r²SCAN run on MgGaAlO4 (P4122) finished: shear modulus = 96 GPa, Young's modulus of elasticity = 246 GPa
r²SCAN run on BaCaLa2O2F6 (P4mm) finished: shear modulus = 40 GPa, Young's modulus of elasticity = 105 GPa
r²SCAN run on NiCuAl3 (#164) finished: shear modulus = 95 GPa, Young's modulus of elasticity = 230 GPa
r²SCAN run on SrGa2 (#191) finished: shear modulus = 37 GPa, Young's modulus of elasticity = 88 GPa
r²SCAN run on CdZnTeSe (#160) finished: shear modulus = 20 GPa, Young's modulus of elasticity = 52 GPa
r²SCAN run on Pa3Ge2 (#127) finished: shear modulus = 56 GPa, Young's modulus of elasticity = 145 GPa
r²SCAN run on Be7B3 (#229) finished: shear modulus = 97 GPa, Young's modulus of elasticity = 240 GPa
r²SCAN run on epsilon-VO(PO4) (#9) finished: shear modulus = 42 GPa, Young's modulus of elasticity = 102 GPa
GGA-PBEsol run on Sr2Y3N4 (#166) finished: shear modulus = 26 GPa, Young's modulus of elasticity = 69 GPa
r²SCAN run on Mo4Al3Ge5 (#153) finished: shear modulus = 127 GPa, Young's modulus of elasticity = 308 GPa
r²SCAN run on MgNb6O16 (#1), spin polarisation off finished: shear modulus = 65.3 GPa, Young's modulus of elasticity = 171 GPa
r²SCAN run on CdGa2GeAs4 (#121) finished: shear modulus = 39 GPa, Young's modulus of elasticity = 97 GPa
r2SCAN+U run on LaCu2CmO4 (#166) finished: shear modulus = 27 GPa, Young's modulus of elasticity = 75 GPa
r²SCAN run on C54 TiGe2 (Fddd) finished: shear modulus = 92 GPa, Young's modulus of elasticity = 221 GPa
r²SCAN run on MnVO3 (Cc) finished: shear modulus = 78 GPa, Young's modulus of elasticity = 207 GPa
r²SCAN run on Li5NbO5 (C2/m) finished: shear modulus = 72 GPa, Young's modulus of elasticity = 176 GPa
r²SCAN run on ZrTaN (#129) finished: shear modulus = 111 GPa, Young's modulus of elasticity = 285 GPa
r2SCAN+U run on NiPt2O6 (#15) finished: shear modulus = 57 GPa, Young's modulus of elasticity = 144 GPa
r2SCAN+U run on Cs3NiO3 (#2) finished: shear modulus = 10 GPa, Young's modulus of elasticity = 25 GPa
r²SCAN run on NbMo2C2 (#166) finished: shear modulus = 121 GPa, Young's modulus of elasticity = 318 GPa
r²SCAN run on HfTa11C6 (P31m) finished: shear modulus = 156 GPa, Young's modulus of elasticity = 391 GPa
r2SCAN+rVV10 run on CsKPdP2 (#63) finished: shear modulus = 16 GPa, Young's modulus of elasticity = 41 GPa
r²SCAN run on Y5Ga2Pb13 (P2/m) finished: shear modulus = 15 GPa, Young's modulus of elasticity = 42 GPa
r2SCAN+U run on CrTaO4 (P2/c) finished: shear modulus = 101 GPa, Young's modulus of elasticity = 263 GPa [observed: CrTaO4 (alloy, P42/mnm): shear modulus = 107 GPa, Young's modulus = 268 GPa]